DFT results

Formula, Space group, Theory, Remark, net magnetization [Bohr magnetons per atom], experiment
NaGaSn7, P3_1, r²SCAN+rVV10, -, 0.00, -
diiron trioxide, C2/m, r²SCAN+U, -, 0.50, Fe2O3 (maghemite (γ)): saturation moment per atom = 0.472 μB (0 K)
Co2Ni3In, R3m, r2SCAN, -, 0.87, -
SiAs2S5, P2/c, r²SCAN+rVV10, -, 0.00, -
Si2Se3, R-3c, r²SCAN+rVV10, -, 0.00, -
Sr4Ti4O11, Amm2, r2SCAN, the magnetic order is undecided, 0.10, -
orthorhombic gallium iron oxide, -, HSE06, -, 0.00, "saturation moment per atom = 0.09 μB (orthorhombic Pc2_1n, ceramic, 5 K, vibrating sample magnetometry)"
Sr2Cu2Tc2O7, P1, r²SCAN+U, -, 0.00, -
Fe2Co4NiBe, P4/mmm, r2SCAN, -, 1.56, -
Cs4HgCdAsP, R3m, r2SCAN, -, 0.00, -
dimagnesium silicate, Imma, r2SCAN, -, 0.00, -
AuGeNbO5, P-1, r2SCAN, -, 0.00, -
ScTi3Sb4, Fmmm, r²SCAN+rVV10, -, 0.00, -
SrLa2MnO6, Pnma, r²SCAN+U, the magnetic order is undecided, 0.00, -
ErFe3N4, Cmc21, r2SCAN, 4f moments left out, 0.00, -
CrNiC, Pbcm, r2SCAN, -, 0.00, -
LaTiSbS6, Pmc2_1, r²SCAN+rVV10, -, 0.00, -
LuFe10Si2, Immm, r2SCAN, -, 1.85, -
TiMn3Co8Si4, Pm-3m, r2SCAN, -, 1.06, -
Sr2Ge2Si, Pmmn, r2SCAN, -, 0.00, -
tetragonal BaCoS2, -, r2SCAN, -, 0.00, -
Sc4Si3, Pmc2_1, r2SCAN, the magnetic order is undecided, 0.15, -
YScPa2O8, P-42m, r2SCAN, -, 0.00, -
elemental sulfur, Pa-3, r²SCAN+D4, -, 0.00, -